PBEsol gives MnCr6Al6 (space group Immm) a volume per atom of 13.7 Å³/atom.

mBEEF predicts that Fe5Pb (space group P-3m1) (no spin) has a volume per atom of 12.4 Å³/atom.

SevenNet-l3i5+D3(BJ) (machine-learned potential) predicts that SrTiO3 (space group Amm2) has a volume per atom of 12.0 Å³/atom. As measured, SrTiO3 (Pm-3m) has a volume of 11.91 Å³/atom (diffraction).

r²SCAN predicts that MnPd3Au4 (space group Immm) has a volume per atom of 16.2 Å³/atom.

r²SCAN predicts that Ca3Hg2AsP3 (space group Cm) has a volume per atom of 22.7 Å³/atom.

PBEsol gives PbSnO3 (space group R-3c) (at 6 GPa) a volume per atom of 13.0 Å³/atom. Experiment gives PbSnO3 (Fd-3m) at ambient pressure a volume of 15.39 Å³/atom (diffraction).

BLYP gives BaSrPt (space group P4/nmm) a volume per atom of 35.6 Å³/atom.

HSE06 gives SrAg2SiTe4 (space group I222) a volume per atom of 31.2 Å³/atom.

PBEsol predicts that Cu2CdGeS4 (space group Ama2) has a volume per atom of 19.6 Å³/atom. In experiments on Cu2CdGeS4 (Pmn21), the volume is 19.85 Å³/atom (diffraction).

PBE0 predicts that MgScAlTe4 (space group I-4) has a volume per atom of 34.7 Å³/atom.

r²SCAN predicts that Ti2RuFeO6 (space group Cm) has a volume per atom of 14.1 Å³/atom.

MACE-MPA-0 (machine-learned potential) predicts that Ga4Al2AsSb5 (space group C2) (+0.5% biaxial strain in the (001) plane) has a volume per atom of 28.8 Å³/atom.

HSE06 gives BaTeBr (space group Immm) a volume per atom of 40.0 Å³/atom.

r²SCAN predicts that Ru2Si3 (space group P-3m1) has a volume per atom of 14.0 Å³/atom. Measurements on Ru2Si3 (P-4c2) find a volume of 13.47 Å³/atom (diffraction).

OFR2 gives Nb5W4 (space group I4/mmm) a volume per atom of 16.7 Å³/atom.

rev-vdW-DF2 predicts that Ba2IrO4 (space group I4/mmm) has a volume per atom of 15.7 Å³/atom.

r²SCAN gives NaBiS2 (space group I41/amd) (-0.5% uniaxial strain along [110]) a volume per atom of 23.2 Å³/atom.

PBEsol gives Lu4Ge3 (space group I-43d) (at a pressure of 1.5 GPa) a volume per atom of 21.6 Å³/atom.

PBEsol gives AlB3N4 (space group R3m) a volume per atom of 7.0 Å³/atom.

r²SCAN gives BaPbTi2O6 (space group Amm2) (at a pressure of 20 GPa) a volume per atom of 11.4 Å³/atom.

r²SCAN gives Fe3Si4 (space group C2/m) (no spin) a volume per atom of 12.4 Å³/atom.

r2SCAN+D3(BJ) gives Sb2S7 (space group P-1) (-2% isotropic strain within the (001) plane) a volume per atom of 25.6 Å³/atom.

HSE06 gives Sc2CoCrO6 (space group R-3) a volume per atom of 10.1 Å³/atom.

GFN1-xTB (tight binding) gives SnSi4C3Ge2 (space group Imm2) a volume per atom of 16.3 Å³/atom.